Calculated properties

Formula  Symmetry  Functional  Volume [Å³ per atom]  experiment
rhombohedral MgAl2GeO6  R3, no. 146  r2SCAN  9.0  -
monoclinic Li2Ni3Fe2O7  Cm, no. 8  r2SCAN+U  9.0  -
tetragonal BaMnSb2  P4/nmm, no. 129  r2SCAN  31.0  BaMnSb2 (I4/mmm): volume 31.22 Å³/atom (diffraction)
Ca2Y2S5  Amm2  r2SCAN+rVV10  23.8  -
tetragonal KCrMoF6  I-4m2, no. 119  r2SCAN  15.8  -
rhombohedral Na2FeNbO6  R3, no. 146  PBE  12.3  -
Bi2O3  C2/m  r2SCAN+rVV10  16.8  Bi2O3 (P-421c): volume 16.91 Å³/atom (diffraction)
hexagonal NaCuSe  P63/mmc, no. 194  r2SCAN  19.9  NaCuSe (P4/nmm): volume 19.11 Å³/atom (diffraction)